DFT results

wolframite-type MgWO4 in P2/c by HSE06 → average volume per atom 10.9 Å³ per atom [experiment: volume 10.98 Å³/atom (diffraction)]
Y₂SnGe in No. 12, m/n superlattice, m = 2, n = 2 by PBEsol → average volume per atom 24.3 Å³ per atom
Ca₄CdSnPb in No. 166, m/n superlattice, m = 2, n = 2 by MACE-MPA-0 (machine-learned potential) → average volume per atom 31.9 Å³ per atom
MnP-type platinum silicide by HSE06 → average volume per atom 14.9 Å³ per atom [experiment: volume 14.79 Å³/atom (diffraction)]
Nd₂InAl in No. 123 by PET-OMat-S (machine-learned potential) → average volume per atom 27.5 Å³ per atom
Ti₆ZnSn in No. 123, m/n superlattice, m = 2, n = 2 by MACE-MPA-0 (machine-learned potential) → average volume per atom 17.1 Å³ per atom
MgNb₂C in No. 166 by r²SCAN+SOC → average volume per atom 16.0 Å³ per atom
HfTiW4N2 in P4mm, 1 + 1 superlattice by PBEsol → average volume per atom 13.2 Å³ per atom
cubic antiperovskite Ca₃GeO in No. 221 by HSE06 → average volume per atom 21.0 Å³ per atom [experiment: volume 21.14 Å³/atom (diffraction)]
Ti₃Pb in No. 223 by r²SCAN+rVV10 (remark: doubtful: the cells may be in different spin or electronic states, so their differences needn't come from the stated change) → average volume per atom 18.6 Å³ per atom
CdZnS2 in R3m by r2SCAN → average volume per atom 22.4 Å³ per atom
Ta6WIr5 in Cmmm by HISS → average volume per atom 16.0 Å³ per atom
Zr2GaC in R3m by PBEsol → average volume per atom 16.6 Å³ per atom
Mn2PtNi3 in P4/mmm by PET-OMat-S (machine-learned potential) → average volume per atom 12.5 Å³ per atom
Ir₂SnPb in No. 187 by PBEsol → average volume per atom 20.0 Å³ per atom
Zn₂SSe in No. 122 by HSE06 → average volume per atom 21.5 Å³ per atom